First-principles data

| Compound | Space group | Case | experiment | Method | Remark | Result |
|---|---|---|---|---|---|---|
| rhombohedral MnMoF6 | R-3 | - | - | r2SCAN+rVV10 | - | DOS near E_F (about ±0.2 eV) 0.617 states/eV per atom; spin polarization near the Fermi level 100 %; largest local magnetic moment (spin contribution) 4.262 μB |
| Ga3SbN3As | P3m1 | on the lattice of Ga3AlN3As | - | SCAN+rVV10 | doubtful: this method may have relaxed the cell to another structure than the given one | DOS near E_F (about ±0.2 eV) 0.220 states/eV per atom |
| Ta2Nb2Pt | Cm | - | - | HISS | - | DOS near E_F (about ±0.2 eV) 0.577 states/eV per atom |
| tetragonal FePd2Cu | P4/mmm | uniaxial [001] strain of +1.5%, laterally clamped | - | rev-vdW-DF2 | - | DOS near E_F (about ±0.2 eV) 0.703 states/eV per atom; ⟨v_F⟩ 4.339 10⁵ m/s; spin polarization near the Fermi level -52.52 %; largest local magnetic moment (spin contribution) 2.964 μB; strain energy 1.781 meV atom⁻¹; uniaxial normal stress (compression negative) 3.012 GPa |
| tetragonal PdIn2 | I4/mcm | - | - | HSE12s | doubtful | DOS near E_F (about ±0.2 eV) 0.331 states/eV per atom |
| 1T-SiTe2 | - | -2% [11-20] uniaxial strain | - | r2SCAN+D3(BJ) | - | DOS near E_F (about ±0.2 eV) 0.384 states/eV per atom; ⟨v_F⟩ 5.328 10⁵ m/s; strain energy 1.742 meV atom⁻¹; uniaxial normal stress (compression negative) -1.169 GPa |
| triclinic LuO2 | P-1 | - | - | HSE | - | DOS near E_F (about ±0.2 eV) 0.167 states/eV per atom |
| Ba2SrCd2 | P-3m1 | - | - | HISS+SOC | - | DOS near E_F (about ±0.2 eV) 0.952 states/eV per atom |
| Si4C3Ge | Pmm2 | at 6 GPa | - | LAK | - | DOS near E_F (about ±0.2 eV) 0.091 states/eV per atom |
| fluorite-type CoSi2 | - | -3% [111] uniaxial strain | - | rVV10 | - | DOS near E_F (about ±0.2 eV) 0.361 states/eV per atom; ⟨v_F⟩ 7.095 10⁵ m/s; strain energy 9.216 meV atom⁻¹; uniaxial normal stress (compression negative) -7.265 GPa |
| tetragonal W4Al3 | I4/mmm | - | - | GGA-PBEsol | - | DOS near E_F (about ±0.2 eV) 0.497 states/eV per atom; G_VRH 111.0 GPa; Hill-averaged Young's modulus 283.7 GPa; second-order elastic constant C11 326.6 GPa; second-order elastic constant C12 162.6 GPa; second-order elastic constant C13 152.4 GPa |
| tetragonal CuRh3 | I4/mmm | fixed IrRh3 cell | - | HSE | - | DOS near E_F (about ±0.2 eV) 0.707 states/eV per atom; ⟨v_F⟩ 4.996 10⁵ m/s |
| cubic ScCo2Sn | Fm-3m | ε_biax = +3% in the (001) plane, all other strains zero | unstrained ScCo2Sn (Fm-3m): ordered moment = 0.55 μB (for Co, magnetization at 5 K) | LDA (VWN) | - | DOS near E_F (about ±0.2 eV) 0.493 states/eV per atom; ⟨v_F⟩ 3.492 10⁵ m/s; spin polarization near the Fermi level 58.93 %; largest local magnetic moment (spin contribution) 0.635 μB |
| rhombohedral In3P2 | R-3m | - | - | LDA+SOC | - | DOS near E_F (about ±0.2 eV) 0.285 states/eV per atom |
| cubic TiVMoRu | F-43m | fixed TiVMoCo cell | - | r²SCAN | - | DOS near E_F (about ±0.2 eV) 0.694 states/eV per atom; ⟨v_F⟩ 4.501 10⁵ m/s; directionally averaged bare plasma frequency 6.359 eV; directionally averaged resistivity–mean free path product 6.784 10⁻¹⁶ Ω m² |
| tetragonal Sc3RuAg2 | P4/mmm | +2% [001] uniaxial strain | - | rev-vdW-DF2 | - | DOS near E_F (about ±0.2 eV) 0.748 states/eV per atom; strain energy 1.772 meV atom⁻¹; uniaxial normal stress (compression negative) 1.336 GPa |
| hexagonal TaRuCo | P63/mmc | P = 9 GPa | - | r2SCAN+rVV10 | - | DOS near E_F (about ±0.2 eV) 0.590 states/eV per atom |
| CaPtAl3 | I4mm | - | - | vdW-DF3-opt1 | - | DOS near E_F (about ±0.2 eV) 0.429 states/eV per atom |
| cubic Rh2CuGa | Fm-3m | fixed Rh2CuSn cell | - | HSE | - | DOS near E_F (about ±0.2 eV) 0.555 states/eV per atom; ⟨v_F⟩ 6.313 10⁵ m/s |
| tetragonal ZrNbGe2Sb2 | P4mm | ε_biax = -2% in the (001) plane | - | rev-vdW-DF2 | - | DOS near E_F (about ±0.2 eV) 0.296 states/eV per atom; strain energy 11.64 meV atom⁻¹; mean in-plane stress σ_∥ (positive = tensile) -4.678 GPa |
| Ag7In | Fm-3m | - | - | vdW-DF-C09 | - | DOS near E_F (about ±0.2 eV) 0.199 states/eV per atom |
| trigonal SrLaCu2As2 | P-3m1 | fixed SrLaPt2As2 cell | - | HSE | - | DOS near E_F (about ±0.2 eV) 0.302 states/eV per atom |
| tetragonal MgTiPdIn | P4mm | - | - | LAK | - | DOS near E_F (about ±0.2 eV) 0.690 states/eV per atom |
| MnFeAl2 | P4/mmm | +1% biaxial strain in the (100) plane | - | HSE | - | DOS near E_F (about ±0.2 eV) 0.316 states/eV per atom; spin polarization near the Fermi level -35.68 %; largest local magnetic moment (spin contribution) 3.614 μB; strain energy -16.14 meV atom⁻¹; mean in-plane stress σ_∥ (positive = tensile) -4.109 GPa |